Calculated properties

An isolated sheet of Cr₂GeSnTe₆ was studied in DFT (PBE), where its largest atomic spin magnetic moment equals 2.988 μB.
L10 FeNi in P4/mmm was studied in DFT (PBEsol), where its net spin moment equals 1.6 μB/atom. In the lab, Fe0.5Ni0.5 (alloy, Fm-3m) shows a saturation moment per atom of 1.65 μB (magnetisation).
The (111) surface of bcc Fe in Im-3m (11.3 Å film) was studied in DFT (PBE), where its work function Φ equals 4.0 eV. Measurements on the (111) surface of Fe (Im-3m) find a work function of 4.81 eV ((111) face).
Within DFT (PBE), CdSSeZn(112̄0) surface in #160 (4.1 Å thin film) is found to have an average nearest-neighbor distance ⟨d_NN⟩ of 2.372 Å, a film thickness t from the outermost nuclear positions of 2.812 Å and a shortest interatomic distance of 2.269 Å.
Neutral interstitial Si in MnP-type PtSi (supercell size: 32 atoms) was studied in DFT-LDA, where its electronic DOS in a window of about ±0.4 eV centered on the Fermi energy equals 0.331 states/eV per atom.
Within PET-OMat-S (machine-learned potential), a neutral S antisite on the Se site (site 1 of 2) in SSeZn₂ in #156 (pure-element reservoirs, 32-atom supercell) is found to have a formation energy of -0.2 eV.
CSiTl₂Y₆ in #225 was studied in PET-MAD-S 1.6 (machine-learned potential), where its Θ_D (elastic) equals 295.0 K.
BaS₃Sr in #109 was studied in DFT (r2SCAN), where its ΔH_f equals -1.9 eV per atom.